First-principles data

* BaZnTe2O7 (Ama2, #40): hybrid DFT (HSE06) theoretical band gap 3.72 eV
* B3As2Sb (Imm2, #44), -2.4% biaxial strain parallel to (010): DFT (PBEsol) (remark: without LO-TO splitting) highest optical phonon frequency at Γ 716 cm-1
* In2GaTeSe2 (P3m1, #156), uniaxial strain ∥ [11-20]: +0.8%: HSE06+D3(BJ) theoretical lowest direct bandgap 0.760 eV
* Sr4AsSe2I (P2/m, #10): DFT (PBEsol) average volume per atom 31.7 Å3/atom
* ScGeSbTe4 (R3m, #160), +3% biaxial strain parallel to (0001): r2SCAN+rVV10 lowest ω_opt(Γ) (< 0 if imaginary) 32.99 cm-1
* Fe4Ir (I4/m, #87), uniaxial strain ∥ [110]: +1%: hybrid DFT (HSE06) magnetic moment per atom 2.60 μ_B/atom
* HfInSeS (R3m, #160): hybrid DFT (HSE06) average volume per atom 24.9 Å3/atom
* digallium pentatelluride (I4/m, #87), +2.25% strain along [100], no Poisson relaxation: DFT (r2SCAN) theoretical band gap 1.31 eV [measured: Ga2Te5 (I4/m): smallest direct gap 1.36 eV (film, optical absorption corrected for scattering)]
* Ti2PtS4Se2 (P3m1, #156): HSE06+D3(BJ) average volume per atom 18.9 Å3/atom
* LaIrCu (P-6m2, #187): PET-OMat-S (machine-learned potential) bulk modulus B_0 93 GPa
* TiZn2Si (P4/mmm, #123), +1% biaxial strain parallel to (001): DFT (PBEsol) lowest ω_opt(Γ) (< 0 if imaginary) 152.4 cm-1
* Lu2C3N6 (C2/m, #12): rVV10 theoretical lowest direct bandgap 2.545 eV
* GaAl3N3P (Amm2, #38): DFT (PBEsol) average volume per atom 12.7 Å3/atom
* CaInLaGa (F-43m, #216): LAK average volume per atom 29.4 Å3/atom
* Mo3PtGeSi3 (P4mm, #99): DFT (r2SCAN) average volume per atom 14.2 Å3/atom
* CaCd2ZnS4 (R3m, #160): HISS lowest ω_opt(Γ) (< 0 if imaginary) 27.63 cm-1
* K6OTe2 (P-3m1, #164): PET-OMat-S (machine-learned potential) lowest ω_opt(Γ) (< 0 if imaginary) 34.40 cm-1, Tr(κ_L)/3 at room temperature 0.667 W m-1 K-1, lattice thermal conductivity κ_⊥ (normal to c) at room temperature 0.654 W m-1 K-1, lattice thermal conductivity parallel to c (300 K) 0.693 W m-1 K-1, orientation-averaged phonon thermal conductivity at room temperature for isotopically pure material 0.668 W m-1 K-1
* ordered CsBa0.25Sr0.75Bi (I-42m, #121): DFT (r2SCAN) formation enthalpy -0.91 eV atom⁻¹
* Hf2MnRh (P4/mmm, #123): SevenNet-l3i5 (machine-learned potential) average volume per atom 17.0 Å3/atom
* ordered Fe3Al0.5Ga0.5Ge2 (Immm, #71): SevenNet-l3i5 (machine-learned potential) speed of sound (shear waves, polycrystal) 2.918 km s⁻¹, θ_D from elastic constants 397.2 K
* CrSn2 (P6222, #180): DFT (PBEsol) (remark: not the ground state) formation enthalpy 0.35 eV atom⁻¹
* Nb4Mo3Ni (Pmmm): DFT (r2SCAN) lowest ω_opt(Γ) (< 0 if imaginary) 92.82 cm-1
* magnesium sulphide (F-43m, #216): DFT (r2SCAN) bulk modulus B_0 61 GPa [measured: MgS (Fm-3m): bulk modulus 78.9 GPa (powder, high-pressure equation of state)]
* Nb2Ge3 (I4/mmm): DFT (PBEsol) average volume per atom 16.1 Å3/atom
* Sc4CuRuAg4 (Cmmm, #65): hybrid DFT (HSE06) bulk modulus B_0 101 GPa
* Mg3Zn4O7 (R3m, #160): DFT (PBEsol) theoretical lowest direct bandgap 1.199 eV
* Be2LiGaSe4 (I-42m): DFT (r2SCAN) theoretical lowest direct bandgap 3.300 eV
* La3TlC (Pm-3m, #221): LAK theoretical band gap 0.00 eV
* YIrCoSi2 (I-4m2, #119), cell parameters taken from CaIrCoSi2: hybrid DFT (HSE06) theoretical band gap 0.00 eV
* wurtzite GaAs (P63mc): DFT (r2SCAN) elastic stiffness c33 166.7 GPa, elastic stiffness c44 38.23 GPa, Voigt-Reuss-Hill Poisson ratio ν_VRH 0.233, calculated Vickers hardness (empirical relation) 7.068 GPa, longitudinal wave speed c_L in a polycrystal 5.047 km s⁻¹, speed of sound (shear waves, polycrystal) 2.978 km s⁻¹ [measured: GaAs (F-43m): Poisson's ratio 0.24, longitudinal speed of sound 5.24 km/s, transverse speed of sound 3.35 km/s (300 K); GaAs (sphalerite, F-43m): Knoop hardness 7.5 GPa (single crystal, 25 g load, varies with orientation)]
* ZnMoN2 (P63/mmc, #194): DFT (PBEsol) Hill shear modulus 114.2 GPa, Hill-averaged Young's modulus 301.3 GPa, elastic stiffness c11 532.8 GPa, elastic stiffness c12 202.3 GPa, elastic stiffness c13 139.0 GPa
* TaIrCu (Cmcm, #63): HSEsol+SOC theoretical band gap 0.00 eV